1. V5Co8 intermetallic (R-3m, no. 166): r2SCAN (remark: doubtful) formation energy -0.02 eV per atom
2. MgZrRuRh intermetallic (F-43m, no. 216), Rh-site Fe, substituted fraction x = 1/8: r2SCAN DOS near E_F (about ±0.4 eV) 0.521 states/eV per atom, DOS spin polarization near E_F -9.73 %, largest local magnetic moment (spin contribution) 3.115 μB
3. Nb5Mo intermetallic (P4/mmm, no. 123): MACE-MPA-0 (machine-learned potential) cell volume per atom 17.8 Å³ per atom
4. PtTe (P42/mmc): SevenNet-0 (machine-learned potential) cell volume per atom 26.6 Å³ per atom; vs lab value: PtTe (P63/mmc): volume 19.93 Å³/atom (diffraction)